{"compound": "ScPb₂TaO₆", "space_group": "Pmm2", "system": "+2% biaxial strain in the (001) plane", "method": "HSE03", "calculated direct band gap [eV]": 3.466}
{"compound": "TiO₂-II", "space_group": "Pbcn", "method": "PBEsol+U", "calculated direct band gap [eV]": 2.904, "expt.": "TiO2 (anatase, I41/amd): smallest direct gap = 3.5 eV"}
{"compound": "ZnSnO3", "space_group": "R3m", "system": "+1.2% biaxial strain in the (0001) plane", "method": "HSE", "calculated direct band gap [eV]": 1.312, "expt.": "unstrained ZnSnO3 (R-3): optical gap = 3.7 eV (at an unstated temperature, by optical absorption)"}
{"compound": "alpha-LiAlO₂", "space_group": "R3̄m", "system": "+2.4% biaxial strain in the (0001) plane", "method": "HSE", "calculated direct band gap [eV]": 7.745}
{"compound": "Na₂SeO₃", "space_group": "P321", "system": "+2.25% biaxial strain in the (0001) plane, other dimensions held", "method": "HSE06@PBE", "calculated direct band gap [eV]": 5.693}
{"compound": "HfSSe", "space_group": "C2/m", "method": "r²SCAN+rVV10", "calculated direct band gap [eV]": 0.937}
{"compound": "Na4Br3Cl", "space_group": "Pm-3m", "system": "at 1 GPa", "method": "HSE", "calculated direct band gap [eV]": 5.649}
{"compound": "In₂GaAs₃", "space_group": "P3m1", "system": "+1.5% biaxial strain in the (0001) plane", "method": "WC", "remark": "doubtful: the gap is so narrow that the bands may be crossed or inverted", "calculated direct band gap [eV]": 0.040}
{"compound": "Sc₃InAl₂N₆", "space_group": "C2", "method": "HSE", "calculated direct band gap [eV]": 2.900}
{"compound": "MgCdZn₂Te₄", "space_group": "Cm", "system": "-1.5% biaxial strain in the (001) plane", "method": "HSE06@PBE", "calculated direct band gap [eV]": 2.005}
{"compound": "KYHf₂O₆", "space_group": "Fm3̄m", "system": "on the lattice of KLaHf2O6", "method": "GGA-PBE", "calculated direct band gap [eV]": 2.554}
{"compound": "In2Te5", "space_group": "I4/m", "method": "HSE", "calculated direct band gap [eV]": 1.419}
{"compound": "zinc-blende AlAs", "space_group": "F4̄3m", "method": "HSE", "calculated direct band gap [eV]": 2.866, "expt.": "smallest direct gap = 2.9 eV (300 K)"}
{"compound": "RbTaO₃", "space_group": "Amm2", "method": "GGA-PBE", "calculated direct band gap [eV]": 3.070}
{"compound": "KSnP", "space_group": "P6₃mc", "method": "GW (G0W0 from PBE)", "calculated direct band gap [eV]": 1.416}
{"compound": "β-NaFeO2-type MgSiN₂", "system": "+3.6% shear strain between [001] and [010]", "method": "HSE06@PBE", "calculated direct band gap [eV]": 5.912, "expt.": "MgSiN2 (Pna21): smallest direct gap = 6.35 eV (film, optical transmittance)"}
{"compound": "cubic BaZrO₃", "system": "+4.5% biaxial strain in the (001) plane, other dimensions held", "method": "DFT-LDA", "calculated direct band gap [eV]": 3.005, "expt.": "unstrained BaZrO3 (cubic perovskite, Pm-3m): smallest direct gap = 4.89 eV (UV-visible transmittance)"}
{"compound": "HfNiGe", "space_group": "F4̄3m", "system": "+2% biaxial strain in the (001) plane, other dimensions held", "method": "GW (G0W0 from PBE)", "calculated direct band gap [eV]": 1.911}
{"compound": "InGaAl2S5O", "space_group": "P1", "system": "+3% biaxial strain in the (001) plane", "method": "GGA-PBEsol", "calculated direct band gap [eV]": 1.011}
{"compound": "ferroelectric LiTaO3", "space_group": "R3c", "system": "started as Cc", "method": "PBE0@PBE", "calculated direct band gap [eV]": 6.281, "expt.": "smallest direct gap = 4.9 eV (298 K)"}
{"compound": "In₂Ge₂O₇", "space_group": "Fd3̄m", "method": "PBEsol0", "calculated direct band gap [eV]": 3.763, "expt.": "In2Ge2O7 (C2/m): band gap = 4.43 eV"}
{"compound": "LiGe₃P₃", "space_group": "Pmc2₁", "method": "GGA-PBEsol", "calculated direct band gap [eV]": 0.992}
{"compound": "Cs₂PbSnBr₆", "space_group": "P4/mmm", "system": "+1.2% uniaxial strain along [100]", "method": "PBE0", "calculated direct band gap [eV]": 2.444}
{"compound": "In2O3", "space_group": "Pnma", "method": "HSE06@PBE", "calculated direct band gap [eV]": 0.596, "expt.": "In2O3 (cubic bixbyite, Ia-3): band gap = 2.7 eV (single crystal, photoemission)"}